Simulation summary

Compound & Symmetry & Case & experiment & Functional & Remark & Result \\
\hline
monoclinic LiLa$_{2}$RuO$_{6}$ & C2/m & Mn$_\text{Ru}$ defect, on 1 of 4 sublattice sites & - & HSE06 & not the ground state; doubtful: it includes the strain energy of another functional's geometry & substitution energy -0.41 eV \\
monoclinic Y$_{5}$Ga$_{4}$ & C2/m & - & - & PBEsol & - & formation energy -0.62 eV/atom \\
monoclinic CdSnAsSb & Cc & (010) surface, d$_{slab}$ = 9.0 Å & - & PBEsol & - & theoretical band gap 0.46 eV \\
monoclinic STO & P2$_{1}$/m & (100) surface, d$_{slab}$ = 16.1 Å & SrTiO3 (cubic perovskite, Pm-3m): ionisation energy = 7.5 eV ((001) face, photoelectron spectroscopy) & r2SCAN & - & ionization energy 5.78 eV \\
tetragonal MnIr$_{4}$ & I4/m & (110) surface, d$_{slab}$ = 12.7 Å & - & HISS & not the ground state & work function 5.08 eV \\
tetragonal SrPd$_{2}$Si$_{2}$ & I4/mmm & (100) surface, d$_{slab}$ = 6.4 Å & - & r2SCAN+SOC & doubtful: it includes the strain energy of another functional's geometry & surface energy 1.06 J/m2 \\
Al5NP3As & Imm2 & (010) surface, 5.7 Å film & - & r2SCAN & doubtful: it includes the strain energy of another functional's geometry & surface energy 1.07 J/m2 \\
trigonal ordered K$_{0.25}$Na$_{1.75}$O & P3m1 & - & - & optB86b-vdW & doubtful: it includes the strain energy of another functional's geometry & formation energy -1.20 eV/atom \\
cubic AgCu$_{4}$Bi & F$\bar{4}$3m & Pt$_\text{Ag}$ defect, on 1 of 4 sublattice sites & - & r2SCAN & doubtful & density of states within about 0.4 eV of the Fermi level 0.277 states/eV per atom \\
tetragonal ZrNiGe & P4/nmm & - & - & r2SCAN & - & volume 15.8 Å³/atom \\
monoclinic LiSnBr$_{3}$ & P2$_{1}$/m & (010) surface, d$_{slab}$ = 4.3 Å & - & PET-OMat-S (machine-learned potential) & - & surface energy 0.08 J/m2 \\
NbReS4 & P-1 & sheet, 1 layer & - & r2SCAN+D3(BJ) & - & electron affinity 5.88 eV \\
Ge8SSe7 & Pm & I substituting for Se (site 3 of 5), 1 in 14 & - & r2SCAN & - & theoretical widest gap near the Fermi level 0.999 eV; theoretical gap between filled and empty levels 0.000 eV \\
tetragonal FePtNi$_{2}$ & I4/mmm & - & - & PET-OMat-S (machine-learned potential) & - & bulk modulus 179 GPa \\
trigonal NbWIrO$_{9}$ & P3 & neutral W$_\text{i}$ defect, 36-atom cell, μ$_{i}$ = μ$_{i}$(pure element) & - & PET-OMAD-S (machine-learned potential) & - & formation energy -6.70 eV \\
hexagonal Ba$_{3}$RhC$_{3}$N$_{3}$ & P6$_{3}$/m & (0001) surface, d$_{slab}$ = 11.5 Å & - & HISS & - & ionization energy 1.84 eV \\
monoclinic In$_{5}$NP$_{3}$As & Cm & (010) surface, d$_{slab}$ = 6.1 Å & - & HISS & - & electron affinity 4.12 eV \\
tetragonal silver mercury iodide & I$\bar{4}$2m & - & - & LDA & doubtful: it includes the strain energy of another functional's geometry & formation energy -0.45 eV/atom \\
monoclinic CdHgZn$_{2}$Te$_{4}$ & Cm & (010) surface, d$_{slab}$ = 11.1 Å & - & HSE12 & - & theoretical smallest direct gap 2.287 eV \\
rhombohedral Mn$_{3}$PtS$_{8}$ & R$\bar{3}$m & - & - & PBEsol0 & - & theoretical widest gap near the Fermi level 0.707 eV; theoretical gap between filled and empty levels 0.707 eV; largest spin moment on one atom 3.520 μB \\
trigonal W$_{3}$VS$_{7}$Se & P3m1 & Br$_\text{Se}$ defect, on 1 of 4 sublattice sites & - & HSE06+D3(BJ) & - & density of states within about 0.4 eV of the Fermi level 0.102 states/eV per atom; spin polarisation near the Fermi level 26.29 %; net spin moment of the cell 4.909 μB; largest spin moment on one atom 1.251 μB \\
A15 Nb$_{3}$Au & - & Rh$_\text{Au}$ defect, on 1 of 8 sublattice sites & - & HSE12s & - & density of states within about 0.4 eV of the Fermi level 0.966 states/eV per atom \\
Nb$_{2}$Se$_{3}$ & - & Ta$_\text{Nb}$ defect (site 1 of 2) in a sheet, on 1 of 14 sublattice sites & - & HSE06 & doubtful: the cells may differ in a second way, such as a distortion that only some of them made, so their differences needn't come from the stated change & work function 5.20 eV \\
tetragonal SrAg$_{2}$Al$_{2}$ & P4/nmm & (110) surface, d$_{slab}$ = 6.6 Å & - & HSE12s & - & theoretical band gap 0.00 eV \\
Mg2La3In & P4/mmm & - & - & r2SCAN & - & volume 31.4 Å³/atom \\
Ir2PtNiAl4 & P4mm & - & - & LDA & doubtful: it includes the strain energy of another functional's geometry & formation energy -0.89 eV/atom \\
triclinic Si$_{2}$Sb$_{2}$Te$_{3}$S$_{3}$ & P1 & - & - & PBEsol+D3(BJ) & - & hole mass (harmonic mean over directions) 0.570 m_e \\
tetragonal SrCoNiP$_{2}$ & I$\bar{4}$m2 & (100) surface, d$_{slab}$ = 7.6 Å & - & PBEsol & - & theoretical band gap 0.00 eV \\
orthorhombic Pd$_{5}$Ni$_{4}$ & Immm & - & - & PET-OMat-S (machine-learned potential) & - & formation energy 0.02 eV/atom \\
tetragonal Ba$_{3}$Hf$_{2}$O$_{7}$ & I4/mmm & - & - & r2SCAN & - & lattice constant a 4.160 Å; lattice constant c 21.78 Å; density 7.761 g/cm³; mean distance to the nearest neighbour 2.248 Å; mean distance from Hf to its 6 nearest neighbours 2.083 Å \\
SrZnGa & Imm2 & (100) surface, 9.2 Å film & - & PBEsol & - & density of states within about 0.2 eV of the Fermi level 0.556 states/eV per atom \\
monoclinic Ni$_{6}$Mn$_{5}$Fe & C2/m & - & - & MEAM (force field) & - & volume 11.7 Å³/atom \\